DFT results

hybrid DFT (HSE06) run on KGdHfO4 in Pbcm finished: theoretical direct band gap = 5.57 eV
hybrid DFT (HSE06) run on Ba₃KMgN₈Ta₃ in P2₁/c, #14 finished: theoretical direct band gap = 3.30 eV, theoretical electronic band gap Eg with SOC included = 3.30 eV
hybrid DFT (HSE06) run on NaGa5O8 in P4332 finished: theoretical direct band gap = 4.49 eV, theoretical electronic band gap Eg with SOC included = 4.38 eV, crystal density = 5.76 g/cm³, E_compound − E_competing phases = 18 meV atom⁻¹
hybrid DFT (HSE06) run on Cs₃Li₂Se₂Si in P-42m, #111 finished: theoretical direct band gap = 2.14 eV, theoretical electronic band gap Eg with SOC included = 2.10 eV
hybrid DFT (HSE06) run on Ba₅Bi₇O₁₈ in P1, #1 finished: theoretical direct band gap = 1.31 eV
r²SCAN+U run on Sr2NiIrO6 in Pmn21 finished: theoretical direct band gap = 0.75 eV
hybrid DFT (HSE06) run on AsIn in P4₂/mnm, #136 finished: theoretical direct band gap = 0.55 eV, theoretical electronic band gap Eg with SOC included = 0.43 eV; vs expt.: AsIn (F-43m): band gap = 0.35 eV (bulk); AsIn (zinc blende, F-43m): band gap = 0.36 eV
hybrid DFT (HSE06) run on In₂KSc₃Se₆ in C2/m, #12 finished: theoretical direct band gap = 1.43 eV, theoretical electronic band gap Eg with SOC included = 1.04 eV
DFT (r2SCAN) run on GaF3 in R-3c, no spin finished: theoretical direct band gap = 6.13 eV; vs expt.: GaF3 (R-3c): band gap = 9.8 eV
hybrid DFT (HSE06) run on AlAsBaO in Cmcm, #63 finished: theoretical direct band gap = 1.00 eV, theoretical electronic band gap Eg with SOC included = 0.72 eV
DFT (r2SCAN) run on K₂O₄RbV in P2₁3, #198 finished: theoretical direct band gap = 4.50 eV
hybrid DFT (HSE06) run on Cs₃Mg₃CH₃Br₈ in Ama2, #40 finished: theoretical direct band gap = 5.16 eV, theoretical electronic band gap Eg with SOC included = 5.13 eV
hybrid DFT (HSE06) run on CdI₂Se₃ in P-3, #147 finished: theoretical direct band gap = 2.37 eV
hybrid DFT (HSE06) run on AlN₃SiSr in Cc, #9 finished: theoretical direct band gap = 4.73 eV
hybrid DFT (HSE06) run on AlCuGa₂Rb₂S₈Zn₂ in Cc, #9 finished: theoretical direct band gap = 3.06 eV
r²SCANh run on Sr2CdAs2 in Cmc21 finished: theoretical direct band gap = 1.39 eV, crystal density = 5.02 g/cm³
hybrid DFT (HSE06) run on CaLa2O3(CO3) in P-62m finished: theoretical direct band gap = 5.48 eV
hybrid DFT (HSE06) run on Zn2InSbN4 in Pmn21 finished: theoretical direct band gap = 1.38 eV, theoretical electronic band gap Eg with SOC included = 1.38 eV
DFT (r2SCAN) run on C₃Lu₂N₆ in C2/m, #12 finished: theoretical direct band gap = 3.98 eV
r²SCAN+rVV10 run on Bi₄La₁₄O₁₂S₁₅ in C2/m, #12 finished: theoretical direct band gap = 2.47 eV
hybrid DFT (HSE06) run on Ba2As2O7 in P-1 finished: theoretical direct band gap = 5.62 eV, crystal density = 4.75 g/cm³, E_compound − E_competing phases = -20 meV atom⁻¹
hybrid DFT (HSE06) run on Cu₄K₃NaSe₄ in P-3m1, #164 finished: theoretical direct band gap = 1.34 eV, theoretical electronic band gap Eg with SOC included = 1.29 eV
hybrid DFT (HSE06) run on LiCa3SiS3 in I-43m finished: theoretical direct band gap = 2.29 eV
hybrid DFT (HSE06) run on LaLiO₆SrTe in Pc, #7 finished: theoretical direct band gap = 5.61 eV, theoretical electronic band gap Eg with SOC included = 5.48 eV
hybrid DFT (HSE06) run on AuLiO₂ in C2/m, #12 finished: theoretical direct band gap = 3.36 eV, theoretical electronic band gap Eg with SOC included = 3.06 eV
hybrid DFT (HSE06) run on Ir2(SO4)3 in Ia-3d finished: theoretical direct band gap = 3.87 eV, theoretical electronic band gap Eg with SOC included = 3.80 eV, crystal density = 5.59 g/cm³, E_compound − E_competing phases = 68 meV atom⁻¹
hybrid DFT (HSE06) run on monoclinic Cu₂S₃Si in Cc, #9 finished: theoretical direct band gap = 2.51 eV; vs expt.: band gap = 2.56 eV (powder)
HSEsol run on MgZnO2 in Pmc21 finished: theoretical direct band gap = 3.82 eV, crystal density = 4.36 g/cm³, E_compound − E_competing phases = 58 meV atom⁻¹; vs expt.: MgZnO2 (alloy, P63mc): band gap = 4.5 eV (film)
hybrid DFT (HSE06) run on AlO₃Sc in C2/m, #12 finished: theoretical direct band gap = 6.37 eV
hybrid DFT (HSE06) run on Cs2MgSiTe4 in I-42m finished: theoretical direct band gap = 2.44 eV, theoretical electronic band gap Eg with SOC included = 1.95 eV
hybrid DFT (HSE06) run on CdGeO₃ ilmenite finished: theoretical direct band gap = 3.54 eV, theoretical electronic band gap Eg with SOC included = 3.37 eV, crystal density = 6.85 g/cm³, E_compound − E_competing phases = 24 meV atom⁻¹; vs expt.: CdGeO3 (diopside type, C2/c): density = 5.7 g/cm³ (direct density measurement)
r²SCAN+U run on LiFeO2 in Fd-3m finished: theoretical direct band gap = 2.13 eV